compound	symmetry	system	method	calculated direct gap E<sub>g</sub>,dir [eV]	experiment
CsSrF3	R3c	on the lattice of CsBaF3	r²SCAN+SOC	6.484	-
Sr<sub>2</sub>AsPS<sub>6</sub>	R3	-	DD-PBE0	3.544	-
ordered ZnSe<sub>0.25</sub>Te<sub>0.75</sub>	P3m1	-	DD-r²SCANH	1.872	-
NaAuCdSiS2Se2	P1	with the lattice vectors of NaAgCdSiS2Se2	HISS	3.034	-
FrAgCu<sub>2</sub>Se<sub>2</sub>	C2/m	-1% biaxial strain in the (010) plane	r2SCAN meta-GGA	1.883	-
Li<sub>2</sub>HgSiS<sub>3</sub>Se	Cm	-	PBEsol+D3	1.990	-
Ga<sub>2</sub>AlP<sub>3</sub>	C222	-	HSE06 hybrid DFT	2.330	-
ordered Zn<sub>1.5</sub>Hg<sub>0.5</sub>WO<sub>4</sub>	P1	+2.4% uniaxial strain along [001]	HSE06 hybrid DFT	2.126	-
orthorhombic SiS2	Ibam	+3.6% shear strain between [100] and [010]	HSE06+D3(BJ)	4.266	-
lanthanum scandate	P6<sub>3</sub>/mmc	-	HISS+SOC	5.776	LaScO3 (Pnma): band gap = 6.0 eV (onset of optical conductivity)
Sr3V2O8	R-3m	-	vdW-DF-cx	3.802	optical gap = 3.85 eV (rhombohedral, fundamental absorption boundary, optical absorption)
LuGeTe3	P-31m	-	rev-vdW-DF2	0.922	-